KrF<sub>7</sub>Cl in P2<sub>1</sub>2<sub>1</sub>2<sub>1</sub> / r²SCAN+rVV10 / mass per unit volume 3.02 g/cm^3 / energy above the convex hull of competing phases 14 meV per atom / cohesive energy 1.36 eV atom⁻¹
WHfO<sub>4</sub> in Pmn2<sub>1</sub> / r²SCAN / E<sub>f</sub> -2.86 eV atom⁻¹
BiGa<sub>2</sub>SrAs in Pm / r²SCAN+rVV10 / mass per unit volume 6.50 g/cm^3 / energy above the convex hull of competing phases 37 meV per atom / cohesive energy 3.31 eV atom⁻¹ / electronic density of states at the Fermi level N(E<sub>F</sub>) 0.05 per eV per atom
AlMoO<sub>7</sub>P in R-3m / r²SCAN+rVV10 / E<sub>f</sub> -2.38 eV atom⁻¹
Al<sub>2</sub>CoSe<sub>4</sub> in P-42<sub>1</sub>m / r²SCAN+rVV10 / mass per unit volume 4.36 g/cm^3 / energy above the convex hull of competing phases 29 meV per atom / cohesive energy 4.10 eV atom⁻¹
SnBiSbO<sub>6</sub> in P312 / r²SCAN / E<sub>f</sub> -1.60 eV atom⁻¹
Cu<sub>2</sub>Pd<sub>3</sub>Ni in P4/mmm / r²SCAN / bulk modulus B<sub>0</sub> 179 GPa
Y3NiBSe7 in P63 / r²SCAN / modulus of rigidity 33 GPa / Young modulus 84 GPa
In<sub>2</sub>SiTe<sub>5</sub> in P-1, no spin / r²SCAN+rVV10 / calculated bandgap 0.85 eV
Al<sub>2</sub>ZnTe<sub>4</sub> in I-4 / HSE06 / calculated bandgap 2.45 eV
Al<sub>3</sub>InO<sub>6</sub> in P4<sub>2</sub>/mcm / r²SCAN / calculated lowest direct bandgap 3.32 eV
Li<sub>2</sub>Mn<sub>2</sub>S<sub>3</sub>O<sub>12</sub> in Pbcn / r²SCAN+U / magnetic moment 0.00 Bohr magnetons per atom
Mg$_2$MnWN$_4$ in P$\bar{1}$ / r²SCAN / mass per unit volume 7.50 g/cm^3 / energy above the convex hull of competing phases 154 meV per atom / cohesive energy 5.03 eV atom⁻¹ / electronic density of states at the Fermi level N(E<sub>F</sub>) 0.17 per eV per atom
CuS<sub>2</sub> in P2/m / r²SCAN+rVV10 / bulk modulus B<sub>0</sub> 85 GPa [expt.: CuS2 (Pa-3): bulk modulus 98.8 GPa (powder, X-ray diffraction to 7 GPa)]
Ni<sub>6</sub>TiSi in P4/mmm / OFR2 / E<sub>f</sub> -0.47 eV atom⁻¹
Zn<sub>3</sub>MgSe<sub>4</sub>(001) in I-42m / r²SCAN / specific surface energy 0.57 J m-2
Nb<sub>2</sub>ThCaO<sub>8</sub> in C2 / G0W0 with the Bethe-Salpeter equation (from r²SCAN) / G0W0-BSE energy of the first direct exciton 5.01 eV / calculated electron–hole binding energy counted in the optical gap E<sub>opt</sub> 0.91 eV
W<sub>2</sub>NiO<sub>6</sub> in P2<sub>1</sub>/c / HSE06 / atomic volume 10.8 Å³/atom
Be3WN4 in P-43m / r²SCAN / mass per unit volume 6.20 g/cm^3 / energy above the convex hull of competing phases 21 meV per atom / cohesive energy 5.77 eV atom⁻¹
SnPtLuLi in F-43m / r²SCAN+rVV10 / atomic volume 17.8 Å³/atom
Ta<sub>20</sub>KTe<sub>10</sub> in I4/m / r²SCAN / atomic volume 24.8 Å³/atom
Tl<sub>3</sub>HSe<sub>2</sub>O<sub>8</sub> in C2/m / r²SCAN / modulus of rigidity 9 GPa / Young modulus 25 GPa
Pt<sub>5</sub>NiSr<sub>3</sub> in P-3m1 / r²SCAN / mass per unit volume 12.41 g/cm^3 / energy above the convex hull of competing phases 27 meV per atom / cohesive energy 5.07 eV atom⁻¹ / electronic density of states at the Fermi level N(E<sub>F</sub>) 0.71 per eV per atom
Co8NiGe in Cmmm / r²SCAN / modulus of rigidity 85 GPa / Young modulus 222 GPa
Al<sub>2</sub>Ga<sub>2</sub>La in I4/mmm / r²SCAN / E<sub>f</sub> -0.55 eV atom⁻¹
NiTi<sub>5</sub>N in C2/m / r²SCAN / atomic volume 14.2 Å³/atom
Fe<sub>2</sub>O<sub>3</sub> in P-6m2 / r²SCAN+U / E(trial's own order) − E(lowest order found, collinear or not) 18.0 meV per magnetic atom / energy gain of noncollinear order at fixed geometry 21.2 meV per magnetic atom / angle between the closest noncollinear magnetic moments 120 degrees / noncollinear (NCL) energy gain ΔE vs. the lowest collinear (CL) state 18.0 meV per magnetic atom / E(lowest coplanar or collinear) − E(noncoplanar) 0.0 meV per magnetic atom / energy of the FM state above the lowest magnetic order (collinear or noncollinear) 372 meV per magnetic atom
Mn<sub>7</sub>SrO<sub>8</sub> in P3m1 / r²SCAN+U / E(trial's own order) − E(lowest order found, collinear or not) 1.7 meV per magnetic atom / energy gain of noncollinear order at fixed geometry 3.7 meV per magnetic atom / noncollinear (NCL) energy gain ΔE vs. the lowest collinear (CL) state 1.7 meV per magnetic atom / E(lowest coplanar or collinear) − E(noncoplanar) 0.0 meV per magnetic atom / energy of the FM state above the lowest magnetic order (collinear or noncollinear) 111 meV per magnetic atom
V<sub>2</sub>IrO<sub>7</sub> in P2<sub>1</sub>/c / r²SCAN+rVV10 / E<sub>f</sub> -2.03 eV atom⁻¹
MoFeY<sub>2</sub>O<sub>6</sub> in R3, start: HSE06 / spin-polarised G0W0@HSE06 / energy of the lowest unoccupied d state relative to the CBM (G0W0 on HSE06) 0.00 eV
triclinic CoGaSb2 in P-1, No. 2 / r²SCAN+rVV10 / E<sub>f</sub> 0.06 eV atom⁻¹
CoFe<sub>4</sub>Nb<sub>4</sub>Sb<sub>4</sub>(111) in P-43m / r²SCAN+rVV10 / specific surface energy 1.91 J m-2